Computed values

PdNi₂ (P3̄m1) by EAM (force field) → shear modulus (Hill average) 53.34 GPa, Young's modulus (Hill average) 142.5 GPa, elastic constant C11 233.2 GPa, elastic constant C12 108.4 GPa, elastic constant C13 92.01 GPa, elastic constant C33 248.2 GPa
Be₅Pt (F4̄3m) by DFT (r2SCAN) → volume 8.9 Å³ per atom
B₂NP (P3m1) by DFT (PBE) (remark: without LO-TO splitting) → highest zone-center phonon 954 cm⁻¹
Pb2SbAuTe5 (P3m1) by SevenNet-l3i5 (machine-learned potential) (remark: without LO-TO splitting) → highest zone-center phonon 150 cm⁻¹
VNbS₄ (I4̄m2) by PET-OMat-S (machine-learned potential) → volume 19.0 Å³ per atom
HfPtSe₄ (P2/m), uniaxial [001] strain of +1% by PBE+D3(BJ) → volume 22.5 Å³ per atom
InGaAl₂O₆ (Cm), (010) biaxial strain, ε = +3% by DFT (LDA) → electron effective mass 0.28 electron masses
ordered In₀.₂Ga₀.₈Sb (I4̄m2) by DFT (PBEsol) → volume 29.7 Å³ per atom
Mg₄NSbBr₂ (I4̄m2) by DFT (PBEsol) → formation energy -0.74 eV per atom
trigonal Te (P3₁21) by DFT (PBE) (remark: doubtful) → mean distance to the nearest neighbour 2.884 Å
Pb₃MgNb₂O₉ (P3̄m1) by revPBE → calculated smallest direct gap 2.712 eV; vs experimental value: Pb3MgNb2O9 (alloy, Pm-3m): band gap = 3.41 eV (spectroscopic ellipsometry)
ZnSnO₂ (P4/nmm) by DFT (LDA) → formation energy -1.39 eV per atom
BaTi₂O₅ (C2) by PBEsol+U → calculated band gap 2.38 eV; vs experimental value: optical gap = 3.4 eV (roughly, at an unstated temperature, from the optical absorption edge, on a single crystal)
InLiSe (P4/mmm) by DFT (PBE) → volume 25.8 Å³ per atom
PbCaHf₂O₆ (P4/mmm) by DFT (r2SCAN) (remark: doubtful: it includes the strain energy of another functional's geometry) → formation energy -3.22 eV per atom
glaserite K₃NaS₂O₈ by DFT (LDA) → calculated smallest direct gap 5.428 eV